Simulation summary

## PbCeCl6 (P-31c)
r²SCAN+rVV10 results
net magnetization: 0.00 μB per atom

## ScHfTi (Pmmn)
r2SCAN results
net magnetization: 0.00 μB per atom

## CsMoF4 (P4/mmm)
r²SCAN linear response, mean field results
mean-field Néel temperature T_N from linear-response theory: 358 K

## Na2FeCl4 (Pbam)
r²SCAN+U results
formation energy: -1.71 eV/atom

## LiNi2O4 spinel, double counting: following, kelvin: 600
PBEsol+DMFT at 600 K, paramagnetic results
calculated paramagnetic-phase band gap from dynamical mean-field theory: 0.0 eV
DMFT quasiparticle mass enhancement m*/mb: 1.7
Sommerfeld constant per formula unit calculated within DMFT: 35.1 mJ/(mol K²)
DMFT long-time local moment along one axis in the paramagnetic state, maximum over sites: 0.5 μB
largest unscreened (instantaneous) local moment along one axis within DMFT: 1.27 μB

## copper(II) iodide (CuI2) (P-3m1)
r²SCAN+rVV10 results
formation energy: -0.09 eV/atom

## CsFeTiO4 (Pna2_1)
r²SCAN+U results
formation energy: -2.45 eV/atom

## chalcopyrite copper aluminum disulfide
HSE06 results
calculated smallest direct gap: 3.16 eV
measured: band gap = 3.5 eV (chalcopyrite, 298 K)

## Th2Au2InAl (P-4m2)
r2SCAN results
formation energy: -0.67 eV/atom

## K2UO4 (I4/mmm)
r²SCAN+rVV10 results
average volume per atom: 17.5 Å3/atom
measured: volume = 17.62 Å³/atom (diffraction)

## S2O3F4 (P1)
r²SCAN+D4 results
average volume per atom: 14.8 Å3/atom

## EuMn2GeSi (I4mm)
r2SCAN results
incompressibility: 70 GPa

## Sc4HgF2 (P-3m1)
r2SCAN results
maximum on-site magnetic moment: 0.32 μB
μ0M: 0.00 T
absolute spin polarisation at the Fermi level: 0.0 %
E(lowest non-FM order) − E(FM): -6 meV per magnetic atom

## PbBiO2F (P4/nmm)
optB86b-vdW results
ρ: 8.95 g/cc

## RbAl3F10 (P4/mbm)
r2SCAN results
formation energy: -3.77 eV/atom

## K2Ra2V3F12 (P3m1)
r²SCAN+rVV10 results
average volume per atom: 14.8 Å3/atom

## CsMg2Zn2P3 (P-4m2)
HSE06 results
calculated band-gap energy: 1.83 eV

## Rb2TlFeF6 (Fm-3m)
r2SCAN results
r2SCAN saturation magnetization μ_0M_s: 0.00 T

## Fe3O4 (Cmmm)
r2SCAN results
formation energy: -1.59 eV/atom
measured: Fe3O4 (magnetite, Fd-3m): formation enthalpy = -1118.4 kJ/mol, or -1.6559 eV/atom (298.15 K)

## NiPd2Au (P4/mmm)
r2SCAN results
net magnetization: 0.00 μB per atom

## AgZn2InTe4 (I-42m)
HSE06 results
calculated band-gap energy: 1.53 eV

## CaMnO3 (Pm-3m)
r²SCAN+U results
maximum on-site magnetic moment: 2.45 μB
μ0M: 0.00 T
E(lowest non-FM order) − E(FM): -92 meV per magnetic atom
measured: CaMnO3 (orthorhombic perovskite, Pnma): ordered moment = 2.75 μB (for Mn)

## CoRh2Se4 (Fd-3m)
r2SCAN results
maximum on-site magnetic moment: 2.11 μB
μ0M: 0.00 T
E(lowest non-FM order) − E(FM): -133 meV per magnetic atom

## CaBe(CO3)2 (I-42d)
an optimally tuned hybrid results
calculated band-gap energy: 9.76 eV